DFT results

r²SCAN+DMFT at 600 K, paramagnetic predicts that layered perovskite Sr2MoO4 [I4/mmm] (double counting: following, kelvin: 600) has a paramagnetic DMFT band gap of 0.0 eV. Experimentally, Sr2MoO4 (I4/mmm) has a band gap of 0 eV (a metal, no gap).
r²SCAN+DMFT at 600 K with a fixed double counting, paramagnetic gives Sr₂Ru₃O₈ [C2/m] (double counting: fixed, kelvin: 600) a paramagnetic DMFT band gap of 0.0 eV, a maximum single-axis long-lived local moment of the paramagnetic phase from DMFT of 1.13 μ_B and a largest DMFT instantaneous local moment m_inst along the spin quantisation axis of 1.78 μ_B.
r²SCAN+DMFT at 600 K with a fixed double counting, paramagnetic gives MnCo₇ [Fm-3m] (double counting: fixed, kelvin: 600) a paramagnetic DMFT band gap of 0.0 eV and a largest DMFT instantaneous local moment m_inst along the spin quantisation axis of 2.97 μ_B.
r²SCAN+DMFT at 600 K with a fixed double counting, paramagnetic gives B2 FeCo [Pm-3m] (double counting: fixed, kelvin: 600) a paramagnetic DMFT band gap of 0.0 eV, a maximum single-axis long-lived local moment of the paramagnetic phase from DMFT of 2.37 μ_B and a largest DMFT instantaneous local moment m_inst along the spin quantisation axis of 2.65 μ_B. When FeCo (phase not stated) is measured, the band gap is 0 eV (metallic, no gap).
r²SCAN+DMFT at 600 K with a fixed double counting, paramagnetic gives antiperovskite Mn₃SnN (double counting: fixed, kelvin: 600) a paramagnetic DMFT band gap of 0.0 eV and a largest DMFT instantaneous local moment m_inst along the spin quantisation axis of 3.33 μ_B.
r²SCAN+DMFT at 600 K with a fixed double counting, paramagnetic predicts that CoNiSi [Pnma] (double counting: fixed, kelvin: 600) has a paramagnetic DMFT band gap of 0.0 eV.
r²SCAN+DMFT at 600 K with a fixed double counting, paramagnetic gives W2MoMn3B4 [Amm2] (double counting: fixed, kelvin: 600) a paramagnetic DMFT band gap of 0.0 eV and a largest DMFT instantaneous local moment m_inst along the spin quantisation axis of 2.35 μ_B.
r²SCAN+DMFT at 600 K with a fixed double counting, paramagnetic predicts that MnFe₅ [Amm2] (double counting: fixed, kelvin: 600) has a paramagnetic DMFT band gap of 0.0 eV and a largest DMFT instantaneous local moment m_inst along the spin quantisation axis of 2.87 μ_B.
r²SCAN+DMFT at 1000 K, paramagnetic gives CrIrO₄ [Cmmm] (double counting: following, kelvin: 1000) a paramagnetic DMFT band gap of 0.0 eV, a maximum single-axis long-lived local moment of the paramagnetic phase from DMFT of 2.64 μ_B and a largest DMFT instantaneous local moment m_inst along the spin quantisation axis of 2.90 μ_B.
r²SCAN+DMFT at 600 K with a fixed double counting, paramagnetic gives MnNiAl₂ [P4/mmm] (double counting: fixed, kelvin: 600) a paramagnetic DMFT band gap of 0.0 eV and a largest DMFT instantaneous local moment m_inst along the spin quantisation axis of 2.75 μ_B.
r²SCAN+DMFT at 600 K, paramagnetic gives LuVO₃ perovskite (double counting: following, kelvin: 600) a paramagnetic DMFT band gap of 1.3 eV, a maximum single-axis long-lived local moment of the paramagnetic phase from DMFT of 1.92 μ_B and a largest DMFT instantaneous local moment m_inst along the spin quantisation axis of 2.12 μ_B.
r²SCAN+DMFT at 600 K with a fixed double counting, paramagnetic predicts that Hf₃MnN [Cmcm] (double counting: fixed, kelvin: 600) has a paramagnetic DMFT band gap of 0.0 eV and a largest DMFT instantaneous local moment m_inst along the spin quantisation axis of 2.23 μ_B.
r²SCAN+DMFT at 600 K with J = 1 eV and a fixed double counting, paramagnetic gives MnFeAl [P4/nmm] (j: 1.0, double counting: fixed, kelvin: 600) a paramagnetic DMFT band gap of 0.0 eV and a largest DMFT instantaneous local moment m_inst along the spin quantisation axis of 3.53 μ_B.
r²SCAN+DMFT at 600 K with a fixed double counting, paramagnetic predicts that C1b MnAuSn (double counting: fixed, kelvin: 600) has a paramagnetic DMFT band gap of 0.0 eV, a maximum single-axis long-lived local moment of the paramagnetic phase from DMFT of 3.97 μ_B and a largest DMFT instantaneous local moment m_inst along the spin quantisation axis of 4.05 μ_B.
r²SCAN+DMFT at 600 K with a fixed double counting, paramagnetic gives Fe7Pt6 [R-3m] (double counting: fixed, kelvin: 600) a paramagnetic DMFT band gap of 0.0 eV.
PBEsol+DMFT at 600 K with no 4f levels on trivalent Ce, paramagnetic predicts that perovskite cerium(III) vanadium(III) oxide [Pnma] (double counting: following, kelvin: 600) has a paramagnetic DMFT band gap of 0.8 eV, a maximum single-axis long-lived local moment of the paramagnetic phase from DMFT of 1.92 μ_B and a largest DMFT instantaneous local moment m_inst along the spin quantisation axis of 2.13 μ_B.
r²SCAN+DMFT at 600 K with a fixed double counting, paramagnetic predicts that ScCoSn [Pnma] (double counting: fixed, kelvin: 600) has a paramagnetic DMFT band gap of 0.0 eV and a DMFT mass renormalization of 1.42.
r²SCAN+DMFT at 600 K with a fixed double counting, paramagnetic predicts that Mn₃Co₄Ge [I4/mmm] (double counting: fixed, kelvin: 600) has a paramagnetic DMFT band gap of 0.0 eV, a maximum single-axis long-lived local moment of the paramagnetic phase from DMFT of 3.31 μ_B and a largest DMFT instantaneous local moment m_inst along the spin quantisation axis of 3.52 μ_B.
r²SCAN+DMFT at 600 K with a fixed double counting, paramagnetic gives Mn4FeSi3 [P-31m] (double counting: fixed, kelvin: 600) a paramagnetic DMFT band gap of 0.0 eV, a maximum single-axis long-lived local moment of the paramagnetic phase from DMFT of 1.41 μ_B and a largest DMFT instantaneous local moment m_inst along the spin quantisation axis of 2.39 μ_B.
r²SCAN+DMFT at 600 K with a fixed double counting, paramagnetic gives tricobalt boride (Co₃B) [Pnma] (double counting: fixed, kelvin: 600) a paramagnetic DMFT band gap of 0.0 eV. As measured, Co3B (Pnma) has a band gap of 0 eV (a metal, no gap).
r²SCAN+DMFT at 1000 K with a fixed double counting, paramagnetic gives MnNi₂ [I4₁/amd] (double counting: fixed, kelvin: 1000) a paramagnetic DMFT band gap of 0.0 eV, a maximum single-axis long-lived local moment of the paramagnetic phase from DMFT of 3.36 μ_B and a largest DMFT instantaneous local moment m_inst along the spin quantisation axis of 3.56 μ_B.
r²SCAN+DMFT at 600 K with a fixed double counting, paramagnetic gives Fe₆Ge₂B [P-62m] (double counting: fixed, kelvin: 600) a paramagnetic DMFT band gap of 0.0 eV and a maximum single-axis long-lived local moment of the paramagnetic phase from DMFT of 1.64 μ_B.
r²SCAN+DMFT at 600 K with a fixed double counting, paramagnetic gives TaFeAs [Pnma] (double counting: fixed, kelvin: 600) a paramagnetic DMFT band gap of 0.0 eV, a DMFT mass renormalization of 1.30, a γ_DMFT per f.u. of 2.6 mJ/(mol K²), a maximum single-axis long-lived local moment of the paramagnetic phase from DMFT of 0.20 μ_B and a largest DMFT instantaneous local moment m_inst along the spin quantisation axis of 1.70 μ_B.
r²SCAN+DMFT at 600 K with a fixed double counting, paramagnetic predicts that Mn₃Pd₅ [Cmmm] (double counting: fixed, kelvin: 600) has a paramagnetic DMFT band gap of 0.0 eV, a maximum single-axis long-lived local moment of the paramagnetic phase from DMFT of 4.07 μ_B and a largest DMFT instantaneous local moment m_inst along the spin quantisation axis of 4.16 μ_B.